Calculated properties

At the DFT (r2SCAN) level, TiCoAl (I4mm) (-1.5% uniaxial strain along [001]) shows an ab-plane ρ × λ of 12.35 10⁻¹⁶ Ω m² and a ρλ product along [001] of 14.24 10⁻¹⁶ Ω m². According to PET-OMat-S (machine-learned potential), CaAuAl$_4$Ge$_2$ (No. 166) has a modulus of rigidity (Hill average) of 29.86 GPa, a VRH Young's modulus of 78.37 GPa, a C$_{11}$ of 115.0 GPa, a C$_{12}$ of 54.82 GPa, a C$_{13}$ of 45.93 GPa and a C$_{33}$ of 104.2 GPa. According to DFT (r2SCAN), PdCu4Sb (F-43m) has an electronic DOS in a window of about ±0.2 eV centered on the Fermi energy of 0.385 states/eV per atom. According to DFT (PBEsol), Sr2Mg2Au2Si3Ge (C2) has a volume of 20.3 Å3/atom. At the hybrid DFT (HSE06) level, Sc$_2$InAl$_3$N$_6$ (No. 164) ((0001) plane strained biaxially by +0.8%) shows a volume of 10.1 Å3/atom. At the PET-OMat-S (machine-learned potential) level, Mg$_5$CdTe$_6$ (No. 157) shows a volume of 34.8 Å3/atom. At the GLLB-SC level, RbCu$_2$VS$_4$ (No. 40) (applied [100]–[010] shear of +2.25%) shows a calculated minimum direct band gap of 2.089 eV. As measured, unstrained RbCu2VS4 (Ama2) has a band gap of 1.45 eV (optical measurement). According to DFT (r2SCAN), ordered In$_{1.5}$Al$_{0.5}$Se$_3$ (No. 146) (ε$_{biax}$ = +1.5% in the (0001) plane, all other strains zero) has a strain-induced change in total energy of 5.690 meV/atom and an average in-plane normal stress (+ tensile, − compressive) of 2.389 GPa. According to PET-OMAD-S (machine-learned potential), Cu$_4$AlGaS$_6$ (No. 8) (remark: without LO-TO splitting) has a highest Γ-point phonon frequency of 429 cm⁻¹. At the r2SCAN+rVV10 level, SrCaTi$_2$F$_{10}$ (No. 5) shows a maximum local spin moment of 0.753 μ_B and an enthalpy of mixing ΔH$_{mix}$ from the C2/c end members CaTiF$_5$ and SrTiF$_5$ of 1.783 meV/atom. According to DFT (r2SCAN), SrCaFe$_4$Ge$_4$ (No. 65) (remark: without LO-TO splitting) has a highest Γ-point phonon frequency of 269 cm⁻¹. At the revTPSS level, RuO2 (P42/mnm) (+1.8% shear strain between [110] and [001]) shows an electronic DOS in a window of about ±0.2 eV centered on the Fermi energy of 0.548 states/eV per atom.